Simulation summary

barium chromium arsenide (BaCr2As2) (I4/mmm) / PBE (remark: not the ground state) / average DOS within approximately ±0.2 eV of the Fermi level: 0.726 states/eV per atom / spin polarization near the Fermi level: -26.00 % / largest atomic spin magnetic moment: 2.328 μ_B [experimental value: ordered moment = 1.88 μB (for Cr, at 2 K, by neutron diffraction, on a powder)]
Hf-Ti compound HfTi8 (Amm2), -1% equibiaxial strain in (001) / PBEsol / average DOS within approximately ±0.2 eV of the Fermi level: 0.963 states/eV per atom / energy difference ΔE with respect to the unstrained lattice: 3.075 meV per atom / mean biaxial stress (tension positive): -2.411 GPa
lithium lanthanum vanadium arsenide (LiLaVAs2) (Pmmm), +2.4% equibiaxial strain in (100) / LDA / average DOS within approximately ±0.2 eV of the Fermi level: 0.711 states/eV per atom / spin polarization near the Fermi level: 28.47 % / largest atomic spin magnetic moment: 1.591 μ_B
Si5CGe4 (R3m), uniaxial [0001] strain of +2% / r2SCAN / average DOS within approximately ±0.2 eV of the Fermi level: 0.055 states/eV per atom / energy difference ΔE with respect to the unstrained lattice: 4.856 meV per atom / applied uniaxial stress (σ > 0 for tension): 4.095 GPa
barium zirconium niobium oxide (Ba2ZrNbO6) (P4/mmm), at the lattice parameters of Sr2ZrNbO6 / PBEsol / average DOS within approximately ±0.2 eV of the Fermi level: 0.227 states/eV per atom
Ge2Ga2Te5 (P-3m1), +2.4% biaxial strain in the (0001) plane / rVV10 (remark: doubtful: the k-mesh, or the interpolation on it, may be too coarse) / average DOS within approximately ±0.2 eV of the Fermi level: 0.471 states/eV per atom
copper cadmium tin oxide (Cu2CdSnO4) (P-3m1), -0.8% equibiaxial strain in (11-20) / LDA (remark: doubtful: the average over energy may be far from the value at the Fermi level itself, and can even change the other way) / average DOS within approximately ±0.2 eV of the Fermi level: 0.530 states/eV per atom
titanium niobium nitride (TiNbN2) (P-6m2), at the lattice parameters of HfNbN2 / PBE / average DOS within approximately ±0.2 eV of the Fermi level: 0.536 states/eV per atom / Fermi-surface average of v_F: 3.141 10⁵ m/s
Mg2Co3Ni3C2 (Pmmm) / PBEsol / average DOS within approximately ±0.2 eV of the Fermi level: 0.631 states/eV per atom / relative energy E_rel (reference: P-4m2 ordering): -7.099 meV per atom
Fe3Sn (P63/mmc), spins ferromagnetic / RPBE / average DOS within approximately ±0.2 eV of the Fermi level: 0.598 states/eV per atom / spin polarization near the Fermi level: -3.57 % / largest atomic spin magnetic moment: 2.352 μ_B [experimental value: Fe3Sn (D0_19, P63/mmc): ordered moment = 2.27 μB (for Fe, 77 K)]
osmium mercury silicide (Os4Hg3Si3) (C2/m) / PBEsol / average DOS within approximately ±0.2 eV of the Fermi level: 0.605 states/eV per atom
HfRh3 (Pm-3m), at 5 GPa / LDA / average DOS within approximately ±0.2 eV of the Fermi level: 0.836 states/eV per atom / Fermi-surface average of v_F: 4.511 10⁵ m/s
Ti-Co compound TiCo (R-3m) / LDA / average DOS within approximately ±0.2 eV of the Fermi level: 1.015 states/eV per atom / Fermi-surface average of v_F: 3.788 10⁵ m/s
Ag-Au-Cu-Sn compound Ag3AuCu2Sn2 (Amm2) / PBEsol / average DOS within approximately ±0.2 eV of the Fermi level: 0.270 states/eV per atom
hafnium molybdenum carbide (HfMoC2) (P4/mmm), at the lattice parameters of HfTiC2 / PBEsol / average DOS within approximately ±0.2 eV of the Fermi level: 0.404 states/eV per atom / Fermi-surface average of v_F: 6.611 10⁵ m/s
lead calcium ruthenium oxide (PbCaRu2O6) (I-42m) / r2SCAN / average DOS within approximately ±0.2 eV of the Fermi level: 0.325 states/eV per atom / spin polarization near the Fermi level: -81.38 % / largest atomic spin magnetic moment: 1.443 μ_B